Computed values

* PdNiTe4 in P2/m, [010]–[100] shear strain: +0.75%: PBE+D3(BJ) average DOS within approximately ±0.2 eV of the Fermi level 0.486 states/eV per atom, E_strain 0.151 meV/atom, τ 0.276 GPa
* rhombohedral double perovskite Ba2BiTaO6, under biaxial strain of -3% in the (0001) plane: r2SCAN harmonic mean of the directional hole effective masses 0.391 m_0
* Sb4SeTe5 in P1, +1% biaxial strain in the (010) plane: SevenNet-0+D3(BJ) (machine-learned potential) E_strain 0.752 meV/atom, mean in-plane normal stress in the tension-positive convention 0.375 GPa
* PtNi3Ge4 in Pm, under biaxial strain of +1% in the (100) plane: r2SCAN average DOS within approximately ±0.2 eV of the Fermi level 0.351 states/eV per atom
* CaMoS2Cl in I-4m2, -1.5% uniaxial strain along [100]: LDA average DOS within approximately ±0.2 eV of the Fermi level 0.552 states/eV per atom, stress along the uniaxial loading direction (positive for tension) -1.039 GPa
* TaWO4 in Cmmm: PBEsol average volume per atom 11 Å3/atom
* MgMnS2 in Cm: PBE (remark: not the ground state) max. atomic spin moment m_s 4.308 Bohr magnetons
* MgScS2I in I-4m2, under biaxial strain of -0.75% in the (001) plane: BLYP calculated smallest valence-to-conduction band gap at the same k-point 2.049 eV
* Y2PF3 in Cmmm, at 6 GPa: PBEsol average electron effective mass 0.85 m_0
* CoPtPdNi in P4mm: PET-OMat-S (machine-learned potential) bulk modulus B_0 170 GPa
* SnPtSe4 in P-3m1, under biaxial strain of -1.5% in the (0001) plane: rVV10 average DOS within approximately ±0.2 eV of the Fermi level 0.154 states/eV per atom, E_strain 3.982 meV/atom, mean in-plane normal stress in the tension-positive convention -1.807 GPa
* Ni2Ge3 in P-3m1: PET-OMat-S (machine-learned potential) (remark: doubtful: it relaxed to a cell whose proportions differ from the given one's by over 8%; without LO-TO splitting) highest phonon wavenumber at q = 0 (without LO–TO splitting) 221 cm⁻¹
* SnSi3C2Ge2 in P3m1: SCAN (remark: doubtful: it includes the strain energy of another functional's geometry) formation energy 0.2 eV per atom
* TiCrN in P3m1: PET-OMat-S (machine-learned potential) stiffness matrix element C44 46.83 GPa, polycrystalline Poisson's ratio ν (Hill average) 0.302, longitudinal sound velocity v_l (polycrystalline) 7.345 km s⁻¹, S-wave velocity of the polycrystalline material 3.911 km s⁻¹, θ_D from elastic constants 585.9 K
* InSc3Al2N6 in P3m1: PET-OMAD-S (machine-learned potential) formation energy -1.3 eV per atom
* CrF2 in P2_1/c: LAK harmonic mean of the directional hole effective masses 5.894 m_0, max. atomic spin moment m_s 3.747 Bohr magnetons; vs measured: ordered moment = 3.96 μB (distorted rutile, for Cr)
* Cd8Se3Te5 in Pm, ordered Pm structure with 46% unlike-atom pairs: r2SCAN formation energy -0.6 eV per atom
* RbCr4F13 in I-4: r2SCAN magnetic moment 0.7 μ_B/atom
* MgZnO2 in P4/mmm, +1% [100] uniaxial strain: LDA average volume per atom 9 Å3/atom
* TaTiCN in P4/mmm, [001]–[100] shear strain: +3.6%: r2SCAN average distance from each atom to its closest neighbor 2.179 Å, shortest bond length from C to its first coordination sphere 2.179 Å, longest center-to-vertex distance in the C coordination polyhedron 2.189 Å
* BN, 2D form, +0.75% equibiaxial in-plane strain: PBE ionization potential 5.9 eV
* HfTaO4 in R-3m, -1% [0001] uniaxial strain: PBE a-axis length 3.562 Å, lattice parameter c 17.47 Å, D_calc 10.99 g/cc, average distance from each atom to its closest neighbor 2.173 Å, shortest bond length from Ta to its first coordination sphere 2.165 Å, longest center-to-vertex distance in the Ta coordination polyhedron 2.176 Å
* CrMnPSb in P3m1, on the lattice of CrMnPAs: r2SCAN magnetic moment 1.2 μ_B/atom
* MgZn2O3 in P6_3mc, at 3 GPa: PBEsol calculated smallest valence-to-conduction band gap at the same k-point 1.335 eV; vs measured: MgZn2O3 (alloy, P63mc): band gap = 3.99 eV (film, optical transmission)